First-principles data

[GGA-PBEsol] 2H-SiC (11-20), H-capped slab of thickness 10.8 Å: nucleus-to-nucleus film thickness excluding hydrogen atoms = 9.220 Å, shortest distance between non-H atoms = 1.874 Å
[GGA-PBEsol] hcp Ag (P63/mmc) (remark: doubtful): D(E) averaged from about 0.4 eV below to about 0.4 eV above EF = 0.283 states/eV per atom
[GGA-PBEsol] tetragonal S1 Se1 Zn2 (P-4m2), V(Zn) (q = 0), 32-atom supercell, referenced to the pure elements: E_f = 3.50 eV
[GGA-PBE] rhombohedral Al3 Ga1 O6 (R3), Sn(Ga), substituted fraction x = 1/4: calculated largest eigenvalue gap in the neighborhood of the Fermi level = 3.443 eV, calculated E_LUMO − E_HOMO = 0.149 eV; vs expt.: Al3 Ga1 O6 (alloy, R-3c): band gap = 7.88 eV (film, XPS energy-loss onset)
[rVV10] tetragonal Li1 O2 Sb1 (P4mm), 2D sheet, 3L (remark: doubtful): CBM depth below vacuum = 3.53 eV
[optB88-vdW] tetragonal Br1 Cl4 Cs2 I1 Ti1 (I4mm): mean atomic volume = 32.4 Å3/atom
[MACE-MPA-0+D3(BJ) (machine-learned potential)] rhombohedral In2 S1 Se1 (R3m): C44 = 9.36 GPa
[GGA-PBE] BAlP2 (R3m): calculated VBM–CBM gap = 0.45 eV
[GGA-PBEsol] cubic Pb1 Te1 (Fm-3m), Sb(Te), substituted fraction x = 1/16 (remark: doubtful: it includes the strain energy of another functional's geometry): ΔE_sub = 1.22 eV
[GGA-PBEsol] KI (Immm), S substituting for I, under -2.25% of biaxial strain in the (110) plane, 1 in 16: ΔE_sub = 2.82 eV
[revPBE] hexagonal C1 Nb1 (0001) (P6_3/mmc), film thickness 11.1 Å: D(E) averaged from about 0.2 eV below to about 0.2 eV above EF = 0.626 states/eV per atom
[GGA-PBE] hexagonal Al1 C1 Nb1 W1 (P-6m2): lattice parameter a = 3.073 Å, lattice parameter c = 13.69 Å
[GGA-PBEsol] rhombohedral Cu3 Ni2 (R-3m), Pt(Ni), 12.5% Pt-doped: D(E) averaged from about 0.4 eV below to about 0.4 eV above EF = 0.793 states/eV per atom
[GGA-PBE] MnP-type NiSi (Pnma): mean atomic volume = 12.2 Å3/atom; vs expt.: volume = 12.15 Å³/atom (diffraction)
[GGA-PBE] GaAlAsSb (P3m1), (11-20) surface, 6.3 Å film (remark: doubtful: it includes the strain energy of another functional's geometry): surface energy γ = 0.46 J/m²
[DFT-LDA] α-quartz BeF2 (0001), film thickness 7.0 Å: CBM depth below vacuum = 2.48 eV
[GGA-PBE] CdGeN2 (P3m1), (11-20) surface, 8.2 Å film (remark: doubtful: it includes the strain energy of another functional's geometry): surface energy γ = 0.49 J/m²
[r2SCAN meta-GGA] zinc-blende AlP (F-43m): mean atomic volume = 20.6 Å3/atom
[DFT-LDA] MnP-type WP (Pnma), (100) surface, 14.2 Å film: WF = 5.18 eV
[DFT-LDA] orthorhombic Ge2 Hf1 Ti1 (010) (Amm2), film thickness 7.6 Å (remark: doubtful: it includes the strain energy of another functional's geometry): surface energy γ = 2.00 J/m²
[GGA-PBE] trigonal Cd2 S1 Te2 Zn1 (11-20) (P3m1), film thickness 8.6 Å: CBM depth below vacuum = 3.72 eV
[DFT-LDA] chalcopyrite ZnGeP2 (I-42d): calculated VBM–CBM gap = 1.18 eV; vs expt.: band gap = 2.2 eV (chalcopyrite, 298 K)
[PET-OMat-S (machine-learned potential)] lacunar spinel GaNb4Se8: mean atomic volume = 22.7 Å3/atom; vs expt.: volume = 21.76 Å³/atom (diffraction)
[GGA-PBEsol] monoclinic Cd1 F8 Mg3 (P2/m): calculated VBM–CBM gap = 4.72 eV
[PET-OMat-S (machine-learned potential)] ScIn2Ga3Al6P12 (P1): K0 = 73 GPa
[rev-vdW-DF2] pyrite-type PtBi2 (001), film thickness 6.7 Å (remark: doubtful: it includes the strain energy of another functional's geometry): surface energy γ = 0.79 J/m²
[EAM (force field)] orthorhombic Al4 Ti1 (001) (Immm), film thickness 21.1 Å: surface energy γ = 0.90 J/m²
[revPBE] orthorhombic Co1 Ni3 Si8 (Cmmm), Fe(Ni) (site 1 of 2), substituted fraction x = 1/6 (remark: doubtful: it includes the strain energy of another functional's geometry): ΔE_sub = -0.14 eV
[PET-OMAD-S (machine-learned potential)] orthorhombic Br1 Cl1 Cu2 (010) (Pmc2_1), film thickness 13.2 Å: surface energy γ = -0.08 J/m²
[PBE0@PBE] monoclinic Ge6 Si1 (100) (C2/m), H-capped slab of thickness 16.3 Å: calculated direct band gap = 2.074 eV
[r²SCAN+rVV10] orthorhombic Ge5 Sn3 (Amm2), V(Ge) (q = 0) (site 3 of 4), 32-atom supercell, Ge-rich conditions (remark: doubtful: it includes the strain energy of another functional's geometry): E_f = 2.33 eV
[GGA-PBE] tetragonal Cu1 In4 Li1 (I422): D(E) averaged from about 0.2 eV below to about 0.2 eV above EF = 0.417 states/eV per atom